Calculated properties

| Compound | Symmetry | System | Functional | Remark | Result | observed |
|---|---|---|---|---|---|---|
| fcc Co | - | (111) surface plane, 8.1 Å thick | revPBE | - | work function 4.84 eV | Co (fcc, Fm-3m): work function = 5 eV |
| As5 B1 Ga4 | R3m | - | PBE | - | ρ_calc 5.000 g/cm³; mean nearest-neighbour distance 2.377 Å; average distance from Ga to its 4 nearest neighbors 2.465 Å | - |
| Zr2TiN3 | Immm | (001) surface, 18.9 Å film | PBEsol | - | density of electronic states g(E) within roughly 0.2 eV on either side of the Fermi level 0.470 states/eV per atom | - |
| rutile VO2 | P42/mnm | (100) surface, 4.6 Å film | LDA | - | density of electronic states g(E) within roughly 0.2 eV on either side of the Fermi level 0.437 states/eV per atom; spin polarization ratio near the Fermi energy 94.64 %; largest atomic spin magnetic moment 1.007 Bohr magnetons | - |
| Bi2 Ca1 Mn1 | P4/nmm | - | PBEsol | not the ground state | cell volume per atom 25.8 Å³ per atom | volume = 28.05 Å³/atom (diffraction) |
| C14 Mg2Y | P63/mmc | neutral Y vacancy, 36-atom cell, Y-rich | r2SCAN+rVV10 | doubtful: it includes the strain energy of another functional's geometry | ΔE_f 2.04 eV | - |
| Bi2 S1 Sb2 Te5 | Pm | two-dimensional (2D) nanosheet, thickness 1 layer | LDA | doubtful: it includes the strain energy of another functional's geometry | formation energy per atom -0.13 eV per atom | - |
| L12 La3In | Pm-3m | (111) surface, 14.7 Å film | r2SCAN | - | density of electronic states g(E) within roughly 0.2 eV on either side of the Fermi level 1.179 states/eV per atom | - |
| AlBr3 | C2/m | sheet, 2 layers | PBE+D3(BJ) | - | energy of cleavage 0.21 J/m^2 | - |
| C2 Ta1 Ti1 | R-3m | (11-20) surface plane, 9.3 Å thick | r2SCAN | - | work function 3.93 eV | - |
| Cd2 Ge1 O6 Si1 | R3 | - | PBE | - | ρ_calc 6.191 g/cm³; mean nearest-neighbour distance 1.913 Å; length of lattice vector a 5.069 Å; c-axis length 15.24 Å; average distance from Cd to its 3 nearest neighbors 2.211 Å | - |
| Sb4 Se1 Te5 | Cm | (010) surface plane, 4.2 Å thick | PBE+D3(BJ) | doubtful: it includes the strain energy of another functional's geometry | E_surf 0.49 J/m^2 | - |